{"compound": "WSeTe", "space_group": "P-6m2, hexagonal", "system": "+0.75% isotropic strain within the (0001) plane", "method": "PBE+D3(BJ)", "strain normal to the (0001) plane [%]": -0.298}
{"compound": "Ni3Co", "space_group": "R-3m, rhombohedral", "system": "+3% isotropic strain within the (0001) plane", "method": "DFT-LDA", "net moment [μB/atom]": 0.8, "lab value": "unstrained Ni3Co (Fm-3m): saturation moment per atom 0.9 μB (extrapolated to 0 K and infinite field, magnetic induction)"}
{"compound": "TiPtSi", "space_group": "Pnma", "system": "-2% biaxial strain in the (010) plane", "method": "GGA-PBEsol", "lattice constant a [Å]": 6.176, "lattice constant b [Å]": 3.854, "lattice constant c [Å]": 7.179, "density [g/cm³]": 10.54, "mean distance to the nearest neighbour [Å]": 2.429, "shortest distance from Si to its first shell of neighbours [Å]": 2.355, "lab value": "TiPtSi (Pnma): a = 6.336, b = 3.802, c = 7.337 Å (powder XRD, on the paper's own axes)"}
{"compound": "Te3MoO12", "space_group": "Im-3m, cubic", "method": "GGA-PBE", "mean electron mass [m_e]": 0.31}